In4SnSe8 in R3m by PET-OMAD-S (machine-learned potential) (remark: without LO-TO splitting) => ω_max(Γ) 214 cm^-1
orthorhombic NbWRu2Ni2 in Imm2, #44 by SevenNet-0 (machine-learned potential) => mean atomic volume 13.9 Å3/atom
orthorhombic MnAl2Ge in Cmcm, #63, spins alternating (001) planes by DFT (PBEsol) => highest spin moment of any atom 0.712 μB, energy difference ΔE with respect to the ferromagnetically initialised state -3.43 meV per Mn atom
CoPtCu6 in P-6m2, on the lattice of CoPtNi6 by EAM (force field) => G_Hill 72.28 GPa, E_VRH 193.0 GPa, c11 310.1 GPa, c12 171.5 GPa, c13 117.2 GPa, c33 325.1 GPa
tetragonal Hf2Ni2AlAs in I-42d, #122 by evGW@r2SCAN => computed bandgap energy 1.12 eV
tetragonal LaV2B2 in I4/mmm, #139 by PET-OMat-S (machine-learned potential) => G_Hill 42.54 GPa, E_VRH 109.3 GPa, c11 129.7 GPa, c12 79.71 GPa, c13 42.77 GPa, c33 169.6 GPa
tetragonal Na4TeO5 in I4, #79 by hybrid DFT (HSE06) => mean atomic volume 12.9 Å3/atom [expt.: Na4TeO5 (P-1): volume = 11.88 Å³/atom (diffraction)]
monoclinic Ta4Pd3Au in Pm, #6 by DFT (r2SCAN) => lattice parameter a 5.339 Å, cell parameter along the b axis 4.600 Å, length of lattice vector c 5.470 Å, mass density 15.34 g/cc, average nearest-neighbour interatomic distance 2.671 Å, β (conventional cell) 92.21 degrees
MnNi2 in C2/m by DFT (PBEsol) => net magnetization 0.00 μ_B/atom
CuGe2As3 in Imm2 by mBEEF (remark: doubtful: the average over energy may be far from the value at the Fermi level itself, and can even change the other way) => density of states within about 0.2 eV of the Fermi energy 0.089 states/eV per atom
rhombohedral Nb2Co3Sn2 in R3m, #160 by DFT (r2SCAN) => net magnetization 0.43 μ_B/atom
SrO6Br2 in C2/c by DFT (r2SCAN) => mean atomic volume 16.4 Å3/atom
tetragonal Ce2FeRuSi2 in P-4m2, #115 by DFT (PBEsol) => mean atomic volume 18.4 Å3/atom
tetragonal Ni3Bi in I4/mmm, #139 by DFT (r2SCAN) => elastic Debye temperature θ_D 245.9 K
orthorhombic Sb4N6O in Pnnm, #58 by SevenNet-0 (machine-learned potential) => mean atomic volume 21.8 Å3/atom
tetragonal Mn3Ni2 in P4/mmm, #123 by BEEF-vdW (remark: doubtful) => net magnetization 1.87 μ_B/atom
tetragonal GdZn2SiGe in P4/mmm, #123 by DFT (PBEsol) => ΔE_f -0.42 eV per atom
tetragonal MgNi5Al2 in I4/mmm, #139 by DFT (PBEsol) => density of states within about 0.2 eV of the Fermi energy 0.604 states/eV per atom
rhombohedral Cd6HgTe7 in R3m, #160 by DFT (r2SCAN) => computed bandgap energy 0.67 eV
PoCl2 in Fm-3m by HISS => density of states within about 0.2 eV of the Fermi energy 0.911 states/eV per atom, ⟨v_F⟩ 5.261 10⁵ m/s, relative energy E_rel (reference: P4/mmm structure) 262.7 meV per atom
monoclinic HfZrSi2O8 in Pm, #6 by DFT (r2SCAN) => computed E_g (direct) 4.856 eV
Nb6AlGa in Pm-3 by DFT (r2SCAN) => density of states within about 0.2 eV of the Fermi energy 1.330 states/eV per atom
Zr4MoGa3 in I4/mcm, at 16 GPa by HSE12s => computed bandgap energy 0.00 eV
B19 TiPt in Pmma, #51, +1% biaxial strain in the (100) plane by OFR2 => density of states within about 0.2 eV of the Fermi energy 0.982 states/eV per atom, ⟨v_F⟩ 3.176 10⁵ m/s
rhombohedral PrAlH6 in R-3m, #166 by hybrid DFT (HSE06) => computed bandgap energy 3.33 eV
tetragonal MgZnC in P4_2/mmc, #131 by hybrid DFT (HSE06) => mean atomic volume 12.3 Å3/atom
monoclinic KHgSe in C2/m, #12, on the lattice of KHgS by HSE06@PBE => computed bandgap energy 1.58 eV
Sr3CaSe4 in Pm-3m by DFT (PBEsol) => total (electronic + ionic) dielectric constant 12.8
monoclinic Fe2I5Br in Cm, #8 by rVV10 (remark: doubtful: the run may have ended in a false, metastable or unconverged electronic or spin state) => ΔE_f -0.49 eV per atom
rhombohedral CdZn3O4 in R-3m, #166 by DFT (r2SCAN) => strong-absorption onset (α = 10 μm⁻¹) 2.911 eV, reflectance at 589 nm 17.76 %, real part of the complex refractive index at 589 nm 2.455, absorption index k at 589 nm 0.062, real part of the complex refractive index at 193 nm 2.065, absorption index k at 193 nm 0.834
tetragonal MnN (manganese mononitride) in I4/mmm, #139, +1% biaxial strain in the (001) plane by HSE12 => computed bandgap energy 0.00 eV
tetragonal Lu3Ru2Al in P4/mmm, #123 by PET-OMAD-S (machine-learned potential) => wavenumber of the lowest-lying optical phonon at the Brillouin zone centre (negative if imaginary) 63.58 cm^-1